When Al2IrLi (Fm-3m) is measured, a = 6.006 Å (diffraction). Al2IrLi in Fm-3m, No. 225 was studied in PBEsol, where its cell parameter a equals 5.993 Å.

An O atom (bonded to 3 In and 1 Zn; 2.97 Å from the defect) at an O vacancy (charge +2; the missing O was bonded to 3 In and 2 Zn; nearest metals Zn at 2.2 Å, In at 2.4 Å, In at 2.4 Å, Zn at 2.4 Å and In at 2.6 Å) in amorphous In-Zn oxide (In:Zn = 1:2) was studied in HSE06 on r2SCAN geometries (remark: such values missed their lab check; a learned potential made the glass), where its ¹⁷O quadrupolar coupling constant C_Q equals 1.49 MHz.